First-principles data

According to r²SCAN+rVV10, the (1 0 1) surface of InGa4As5 (P21) has a surface energy of 0.74 J/m². According to r²SCAN+rVV10, K5In2SbTe4S4 (P-42m) has a formation energy of -0.93 eV per atom. According to r²SCAN, ZrTaSi2AsSe (P4/nmm) has a density of 7.50 g/cm³, an energy above competing phases of 11 meV/atom, a cohesive energy of 5.59 eV/atom and a states at Fermi level of 0.24 per eV per atom. According to r²SCAN, YZr11N16 (Pm) has a shear modulus of 89 GPa and a Young's modulus of 232 GPa. At the r²SCAN level, Ba2Pa2O7 (Fd-3m) shows a computed band gap of 1.39 eV. According to r²SCAN, Ba3AgSbO6 (R-3c) has a net magnetic moment of 0.00 μB per atom. According to the study of adsorption in HSE06+D4 (starting from r²SCAN's structures), the (1 1 0) surface of BeZnP4 (P43) has an adsorption energy of CO by HSE06+D4 of -0.97 eV. According to r²SCAN, the (1 0 0) surface of KLiBaCaH6 (F-43m) (remark: may be polar) has a surface energy of 0.53 J/m². According to r²SCAN+rVV10, LiMgMnIn12Ga2As16 (Fmm2) has a shear modulus of 25 GPa and a Young's modulus of 66 GPa. According to PBEsol, CaNi4B (P6/mmm) has a formation energy of -0.28 eV per atom. At the r²SCAN level, low cristobalite (SiO2) shows a volume of 14.4 Å³ per atom. When SiO2 (P41212) is measured, the volume is 14.11 Å³/atom (10 K, diffraction). According to r²SCAN, a Na interstitial (Na_{i}) in BaPbF6 (R-3) has a volume that one added Na atom takes up of 48.4 Å³ and a change of the cell's net moment with one Na atom added of 0.00 μB. At the r²SCAN+U level, NdCuO3 (Pnma) shows a density of 6.92 g/cm³ and an energy above competing phases of 50 meV/atom. According to HSEsol, PbAu8In7Se16 (P1) has a volume of 28.3 Å³ per atom. According to r²SCAN+rVV10, ZnAl2Te4 (I-4) has a volume of 30.6 Å³ per atom. According to r²SCAN, TiNbB2 (Cmcm) has a volume of 11.4 Å³ per atom.